Crystal  Space group  System  Theory  Remark  Highest Γ-point phonon frequency [cm⁻¹]  measured
PbSnO3  R-3  on the lattice of CdSnO3  PET-OMAD-S (machine-learned potential)  without LO-TO splitting  645  -
GaInN2  Pmc21, orthorhombic  -  PBEsol  without LO-TO splitting  646  -
WV2  Fd-3m  -  PBEsol  without LO-TO splitting  459  -
Ga3RuMg2  R-3m, rhombohedral  -1% (0001) biaxial strain  PBEsol  without LO-TO splitting  324  -
Ir4Ga3Ge  P4/mmm  -  SevenNet-l3i5 (machine-learned potential)  without LO-TO splitting  242  -
Mn2As  P4/nmm  -  PET-OMat-S (machine-learned potential)  without LO-TO splitting  308  -
CsRbGeBr4  I4mm  -1% biaxial strain in the (110) plane  r2SCAN+D3(BJ)-ATM  without LO-TO splitting  137  -
MoPt2-type Pt2V  Immm, orthorhombic  -  HSE06  without LO-TO splitting  239  -
BAlAs2  Pmm2  +3% biaxial strain in the (001) plane  r2SCAN  without LO-TO splitting  611  -
Ag3PO4  I-42m, tetragonal  -  r2SCAN  without LO-TO splitting  973  -
rock-salt GaTe  Fm-3m  -3% uniaxial strain along [111], other dimensions held  HISS+SOC  without LO-TO splitting  82  unstrained GaTe (C2/m): highest zone-centre phonon 284 cm⁻¹ (Raman scattering)
CuAl  P6/mmm, hexagonal  -2.4% [1-100] uniaxial strain  HSEsol  doubtful: differences from other cells or methods may come from unequal k-meshes, smearings or other settings; without LO-TO splitting  358  -
RhSrGe3  I4mm, tetragonal  -  PBEsol  without LO-TO splitting  247  -
Ga2Al3Sb2As3  Cm, monoclinic  +0.5% (001) biaxial strain  PET-OMAD-S (machine-learned potential)  without LO-TO splitting  342  -
RhRuBaP2  I-4m2, tetragonal  -  r2SCAN  without LO-TO splitting  404  -
Zr2BC  Amm2, orthorhombic  -  HSE06  without LO-TO splitting  577  -